First-principles data

HSE06, corrected for spin-orbit coupling gives Bi6Cu3S10I in Pnma, No. 62 a formation energy of -0.27 eV/atom. In experiments on HgCr2S4 (Fd-3m), a = 10.256 Å (normal cubic spinel, 300 K, powder XRD). HSEsol predicts that HgCr2S4 in Fd-3m has a lattice constant a of 10.181 Å. In the lab, Ba3Tb2P4S16 (Pbcn) shows a = 19.113, b = 10.261, c = 12.616 Å (293 K, diffraction, on the paper's own axes). vdW-DF-cx gives Ba3Tb2P4S16 in Pbcn, No. 60 a lattice constant a of 18.940 Å, a lattice constant b of 10.189 Å and a lattice constant c of 12.545 Å. Measurements on NaFeO2 (Pna21) find a formation enthalpy of -698.3 kJ/mol (orthorhombic, 298 K). r2SCAN0 gives β-sodium ferrite a formation energy of -2.00 eV/atom.